compound  symmetry  case  measured  functional  remark  result
MoSi2-type TaNi2  -  +2% uniaxial strain along [110]  unstrained TaNi2 (I4/mmm): volume = 13.23 Å³/atom (diffraction)  EAM (force field)  doubtful: it relaxed to a cell whose proportions differ from the given one's by over 8%  V/N 13 Å³/atom
tetragonal hafnium silicate (HfSiO4)  I4_1/amd, #141  at 6 GPa  -  DFT-PBEsol  -  calculated minimum vertical band gap 5.991 eV